Simulation summary

MgNb2Ru3 in P4/mmm by PET-OMat-S (machine-learned potential) -> shear modulus (Hill average) 86.47 GPa, Young's modulus (Hill average) 220.3 GPa, elastic constant C11 319.2 GPa, elastic constant C12 127.4 GPa, elastic constant C13 82.05 GPa, elastic constant C33 258.9 GPa
LiFeF6 in R-3, no. 148 by DFT (LDA) (remark: doubtful) -> hole mass (harmonic mean over directions) 3.930 m_e
RbKLi2Se2 in P4mm, +3% biaxial strain in the (110) plane by MACE-MPA-0 (machine-learned potential) -> energy relative to the unstrained cell 6.364 meV/atom, mean in-plane stress, positive in tension 1.237 GPa
SiO2 in Cc, no. 9 by DFT (LDA) -> volume 15 Å³ per atom [experiment: volume 14.74 Å³/atom (diffraction)]